First-principles data

| compound | symmetry | system | experiment | functional | remark | result |
|---|---|---|---|---|---|---|
| zinc metasilicate | C2/m | +1% strain applied along the [010] axis | - | rigid-ion Morse (force field) | doubtful: it relaxed to a cell whose proportions differ from the given one's by over 8% | strain energy per atom 0.586 meV atom⁻¹; tension-positive uniaxial stress 1.742 GPa |
| monoclinic Sr2RuSnO6 | C2/m | - | - | SevenNet-l3i5 (machine-learned potential) | - | cell volume per atom 13.3 Å3/atom |
| wurtzite copper(I) chloride | P6$_{3}$mc | -0.8% strain applied along the [1$\bar{1}$00] axis | unstrained CuCl (nantokite, F-43m): density = 4.14 g/cm³ (measured specific gravity); unstrained CuCl (wurtzite, P63mc): a = 3.91, c = 6.42 Å (high-temperature phase) | PBE | - | lattice parameter a 3.800 Å; lattice parameter c 6.333 Å; density ρ 4.127 g/cm³; mean nearest-neighbor separation 2.329 Å; minimum first-shell coordination distance d$_{min}$ of Cu 2.329 Å; maximum distance from Cu to its first-shell neighbors 2.357 Å |
| ordered Cd$_{0.5}$Hg$_{0.5}$Se | P$\bar{4}$m2 | +1% (001) biaxial strain | - | PBE+D3(BJ) | - | cell volume per atom 29.2 Å3/atom |
| copper germanide | P$\bar{6}$m2 | -1.5% (0001) biaxial strain | - | PBEsol | - | cell volume per atom 12.6 Å3/atom |
| GdGaGe | P-6m2 | - | - | PBEsol | - | magnetic moment per atom 2.36 μ_B/atom |
| GaAl$_{2}$N$_{3}$ | C222 | at p = 7.5 GPa | - | PBEsol | - | harmonic average of the effective mass of holes over crystal directions 0.629 m_e |
| cubic CsMnF3 | Pm-3m | - | ordered moment = 4.77 μB (for Mn, 10 K, neutron powder diffraction) | HSE06 | not the ground state | maximum atom-resolved spin moment 4.321 Bohr magnetons |
| MnPtNi$_{6}$ | Pmm2 | - | - | LDA | doubtful: it includes the strain energy of another functional's geometry | formation energy -0.01 eV/atom |
| Sc$_{4}$HfGeSi$_{2}$O$_{14}$ | Cm | constrained to the In$_{4}$HfGeSi$_{2}$O$_{14}$ lattice | - | PBEsol | doubtful | harmonic average of the effective mass of holes over crystal directions 4.157 m_e |
| nickel monosilicide | Pmmn | -1.5% strain applied along the [100] axis | NiSi (Pnma): highest zone-centre phonon = 398 cm⁻¹ (film, Raman scattering at room temperature) | PET-OMat-S (machine-learned potential) | without LO-TO splitting | highest optical phonon frequency at Γ 413 cm-1 |
| zirconium diselenide | - | atomically thin sheet | - | PBE | - | EA 5.12 eV |
| HfSi$_{5}$C$_{3}$Ge$_{3}$ | Pm | - | - | LDA | - | calculated E$_{g}$ 0.00 eV |
| Pb$_{5}$Ge$_{7}$ | C2 | - | - | PET-OMat-S (machine-learned potential) | doubtful: it relaxed to a cell whose proportions differ from the given one's by over 8% | lowest zone-centre optic mode frequency (negative when imaginary) 10.07 cm-1 |
| silica | Pna2$_{1}$ | +1.2% strain applied along the [001] axis | - | non-SCC DFTB (tight binding) | - | strain energy per atom 0.461 meV atom⁻¹; tension-positive uniaxial stress 0.901 GPa |
| FeAlNP | P3m1 | - | - | PBE | not the ground state | density ρ 3.550 g/cm³; mean nearest-neighbor separation 2.020 Å; lattice parameter a 3.392 Å; lattice parameter c 6.000 Å; mean bond length between the P site and its 4 nearest neighbours 2.334 Å |
| orthorhombic Nb7WCN5 | Amm2 | - | - | SevenNet-l3i5 (machine-learned potential) | - | formation energy -0.74 eV/atom |
| ordered CdS$_{0.5}$Te$_{0.5}$ | P3m1 | +1% (0001) biaxial strain | - | LDA | without LO-TO splitting | highest optical phonon frequency at Γ 263 cm-1 |
| In$_{3}$GaPAs$_{3}$ | Pm | -1.2% (100) biaxial strain | - | PET-MAD-S 1.6+D3(BJ) (machine-learned potential) | - | strain energy per atom 1.898 meV atom⁻¹; mean in-plane stress (negative in compression) -0.994 GPa |
| RuPtNi$_{2}$ | R$\bar{3}$m | - | - | PBE | doubtful: it includes the strain energy of another functional's geometry | formation energy 0.06 eV/atom |
| tungsten trioxide | Pm$\bar{3}$m | +2.4% (001) biaxial strain | unstrained WO3 (P21/c): smallest direct gap = 3.5 eV (direct optical gap, photoelectrochemical) | GW (G₀W₀@LDA) | - | calculated smallest direct gap 2.073 eV |
| ordered Hf$_{0.5}$Zr$_{0.5}$N | R$\bar{3}$m | - | - | PBEsol | - | density of electronic states g(E) within roughly 0.4 eV on either side of the Fermi level 0.313 states/eV per atom; energy relative to the P$\bar{3}$m1 ordering -6.560 meV atom⁻¹ |
| TaMo3S7Te | Cm | - | - | r2SCAN+D3(BJ) | - | density ρ 5.925 g/cm³; mean nearest-neighbor separation 2.436 Å; lattice parameter a 25.70 Å; lattice parameter b 3.258 Å; lattice parameter c 5.633 Å; cell angle beta (conventional cell) 102.6 ° |
| Zr3Ag | Pm-3m | -1.5% biaxial strain in the (001) plane | unstrained Zr3Ag (P4/mmm): volume = 20.78 Å³/atom (diffraction) | AM05 | - | cell volume per atom 20.4 Å3/atom |
| rock-salt scandium nitride | - | - | ScN (Fm-3m): highest zone-centre phonon = 340.7 cm⁻¹ (film, spectroscopic ellipsometry) | PBEsol | without LO-TO splitting | highest optical phonon frequency at Γ 305 cm-1 |
| Zr2Se3Te | P-3m1 | - | - | PBE | doubtful: it includes the strain energy of another functional's geometry | formation energy -1.25 eV/atom |
| TiCu | Amm2 | -3% strain applied along the [100] axis | - | r2SCAN | - | density of electronic states g(E) within roughly 0.2 eV on either side of the Fermi level 0.946 states/eV per atom; strain energy per atom 4.854 meV atom⁻¹; tension-positive uniaxial stress -3.496 GPa |
| bcc Fe | Im-3m | - | saturation moment per atom = 2.22 μB (from saturation magnetisation) | r2SCAN | - | magnetic moment per atom 2.67 μ_B/atom |
| lead hafnate | P4mm | - | PbHfO3 (perovskite, Pbam): band gap = 3.4 eV (optical measurement) | LDA | - | calculated smallest direct gap 2.517 eV |
| cubic Rb$_{2}$AgSbCl$_{6}$ | - | - | - | r2SCAN | - | harmonic average of the effective mass of holes over crystal directions 0.387 m_e |
| GaB5N6 | P-62m | -2.4% biaxial strain in the (11-20) plane, other dimensions held | - | r2SCAN+D3(BJ) | - | harmonic average of the effective mass of holes over crystal directions 0.979 m_e; strain energy per atom 15.71 meV atom⁻¹; mean in-plane stress (negative in compression) -10.94 GPa |
| AlYO$_{3}$ | P3m1 | - | - | MS2 | - | calculated smallest direct gap 3.400 eV |